First-principles data

Compound; Symmetry; Case; Method; Remark; Result; experiment
ordered AlP0.25Sb0.25As0.5; I-4; neutral vacant As site (site 2 of 2), 32-atom host supercell; HSEsol; -; "computed widest DOS gap near the Fermi level EF 0.566 eV; computed electronic gap between occupied and empty levels 0.334 eV; total magnetization of the cell 0.988 μB; highest spin moment of any atom 0.040 μB"; -
Zn7S4Se2Te; R3m; Ga atom occupying a Zn lattice site (site 5 of 7), site fraction 1/21; r2SCAN+D4; -; energy of substitution 1.80 eV; -
chalcopyrite CdSnAs2; -; (110) surface plane, 4.3 Å thick layer; r2SCAN; -; VBM depth below vacuum 5.49 eV; -
Au3In; Pmmn; (001) surface, 10.2 Å film; LDA; -; E_surf 0.87 J/m2; -
RhPb2; I4/mcm; (101) surface plane, 8.8 Å thick layer; PBEsol; -; average DOS within approximately ±0.2 eV of the Fermi level 0.577 states/eV per atom; -
GeSb2Te4; R-3m; (10-11) surface plane, 11.0 Å thick layer; PET-MAD-S 1.6 (machine-learned potential); -; E_surf 0.22 J/m2; -
BiSbSTe2; R3m; -; PBE+D3(BJ); -; computed minimum direct band gap 0.180 eV; -
CsAuSe; Cmcm; -; HSE06@PBE; -; "computed widest DOS gap near the Fermi level EF 2.502 eV; computed electronic gap between occupied and empty levels 2.502 eV"; -
BaSb2O6; P-31m; Ca substituting for Ba, 1 in 6; r2SCAN; -; energy of substitution 0.72 eV; -
ScSbSe2Te; R3m; -; PBE+D3(BJ); -; lowest zone-centre optic mode frequency (negative when imaginary) 52.20 cm-1; -
YN; -; (001) slab, ca. 15 Å thick, outermost yttrium exchanged for scandium; PBEsol; doubtful: the gap is so narrow that the bands may be crossed or inverted; computed minimum direct band gap 0.026 eV; -
ordered Cs0.5K0.5Br; R-3m; (11-20) surface plane, 5.0 Å thick layer; PBE+D3(BJ); -; E_vac − E_CBM 1.52 eV; -
TaWS4; Cm; freestanding sheet, 2-layer stack; r2SCAN; -; computed band gap 0.00 eV; -
sphalerite ZnSe; -; (110) surface plane, 10.0 Å thick layer; TPSS; -; E_vac − E_CBM 3.69 eV; electron affinity 4.12 eV ((110) face, photoemission ionisation energy minus band gap)
LaY3O4I4; I4mm; -; vdW-DF-cx; doubtful; hole effective mass (harmonic mean over directions) 0.688 mₑ; -
Cd2MgSe3; I-4m2; (100) surface, 4.3 Å film; LDA; -; E_vac − E_CBM 3.90 eV; -
Ta4C3; R3m; neutral vacant C site (site 1 of 3), 28-atom simulation cell, C-rich chemical potentials; SevenNet-0 (machine-learned potential); -; defect formation enthalpy ΔHf 1.05 eV; -
In3Ga4As7; Cm; -; PBE; -; "lattice constant a 7.279 angstrom; cell length b 4.203 angstrom; c-axis lattice parameter 24.18 angstrom"; -
alpha-PtO2; P-3m1; -; LDA; doubtful: it includes the strain energy of another functional's geometry; formation enthalpy -0.76 eV/atom; PtO2 (phase not stated): formation enthalpy -134 kJ/mol (298 K)
Fe2Co3MnNi2; Pmmm; -; PBEsol; -; "lattice constant a 3.373 angstrom; cell length b 3.564 angstrom; c-axis lattice parameter 7.212 angstrom; crystallographic density Dx 8.826 g/cm³; average nearest-neighbor distance ⟨dNN⟩ 2.432 angstrom; mean bond length at the Mn site for 12-fold coordination 2.515 angstrom"; -
ordered Mg0.5Zn0.5O; Cm; -; PBE; -; shortest interatomic distance d_min 1.980 angstrom; -
Mg3Zn2O5; I4/mmm; -; PBEsol; -; formation enthalpy -2.21 eV/atom; -
galena (PbS); Fm-3m; -; PBE; -; formation enthalpy -0.56 eV/atom; formation enthalpy -100 kJ/mol (298 K)
BP; -; (110) slab, ca. 11 Å thick, outermost phosphorus exchanged for arsenic; r2SCAN+rVV10; -; VBM depth below vacuum 5.50 eV; -